{"formula": "FeMn2O6", "sg": "#3", "xc": "r2SCAN+U", "remark": "the magnetic order is undecided", "maximum local moment m_max [Bohr magnetons]": 3.92, "J_s [T]": 0.14, "magnetic energy difference ΔE = E_other − E_FM (lowest-energy other order) [meV per magnetic atom]": -21}
{"formula": "ScNiO2", "sg": "#166", "xc": "r2SCAN+U", "maximum local moment m_max [Bohr magnetons]": 0.95, "J_s [T]": 0.00, "magnetic energy difference ΔE = E_other − E_FM (lowest-energy other order) [meV per magnetic atom]": -9.4}
{"formula": "NpNa2F6", "sg": "#71", "xc": "r²SCAN", "remark": "the magnetic order is undecided", "maximum local moment m_max [Bohr magnetons]": 2.59, "J_s [T]": 0.28, "magnetic energy difference ΔE = E_other − E_FM (lowest-energy other order) [meV per magnetic atom]": 0.0}
{"formula": "VFeK2Br6", "sg": "#14", "xc": "r2SCAN+U", "maximum local moment m_max [Bohr magnetons]": 3.65, "J_s [T]": 0.29, "magnetic energy difference ΔE = E_other − E_FM (lowest-energy other order) [meV per magnetic atom]": 1}
{"formula": "Fe3TiCaP3", "sg": "#129", "xc": "r2SCAN+rVV10", "maximum local moment m_max [Bohr magnetons]": 2.58, "J_s [T]": 0.53, "abs((N_↑ − N_↓)/(N_↑ + N_↓)) at E_F [%]": 19, "magnetic energy difference ΔE = E_other − E_FM (lowest-energy other order) [meV per magnetic atom]": 4}
{"formula": "TaFeMn2O6", "sg": "#146", "xc": "r2SCAN+U", "maximum local moment m_max [Bohr magnetons]": 4.15, "J_s [T]": 0.51, "magnetic energy difference ΔE = E_other − E_FM (lowest-energy other order) [meV per magnetic atom]": -114}
{"formula": "Mn4KAsS3", "sg": "#63", "xc": "r²SCAN", "maximum local moment m_max [Bohr magnetons]": 3.89, "J_s [T]": 0.00, "magnetic energy difference ΔE = E_other − E_FM (lowest-energy other order) [meV per magnetic atom]": -493}
{"formula": "L10 PtCr", "xc": "GGA-PBE", "maximum local moment m_max [Bohr magnetons]": 2.66, "J_s [T]": 1.19, "experimental value": "PtCr (CuAuI type, P4/mmm): ordered moment = 2.24 μB (for Cr, 300 K, atomically ordered)"}
{"formula": "Cr4K3O8", "sg": "#166", "xc": "GGA-PBE", "maximum local moment m_max [Bohr magnetons]": 2.28, "J_s [T]": 0.67, "abs((N_↑ − N_↓)/(N_↑ + N_↓)) at E_F [%]": 100, "magnetic energy difference ΔE = E_other − E_FM (lowest-energy other order) [meV per magnetic atom]": 0.0}
{"formula": "NiCoMnGe", "sg": "#216", "xc": "r²SCAN", "maximum local moment m_max [Bohr magnetons]": 3.64, "J_s [T]": 1.44, "abs((N_↑ − N_↓)/(N_↑ + N_↓)) at E_F [%]": 36, "magnetic energy difference ΔE = E_other − E_FM (lowest-energy other order) [meV per magnetic atom]": 106, "experimental value": "NiCoMnGe (alloy, Fm-3m): saturation moment per atom = 1.025 μB (5 K, magnetisation isotherm to 50 kOe)"}
{"formula": "V6Si2B", "sg": "#189", "xc": "r²SCAN", "remark": "the magnetic order is undecided", "maximum local moment m_max [Bohr magnetons]": 0.34, "J_s [T]": 0.10, "abs((N_↑ − N_↓)/(N_↑ + N_↓)) at E_F [%]": 9, "magnetic energy difference ΔE = E_other − E_FM (lowest-energy other order) [meV per magnetic atom]": 4}
{"formula": "Fe5Li9O14", "sg": "#2", "xc": "r2SCAN+U", "maximum local moment m_max [Bohr magnetons]": 3.86, "J_s [T]": 0.00, "magnetic energy difference ΔE = E_other − E_FM (lowest-energy other order) [meV per magnetic atom]": -18}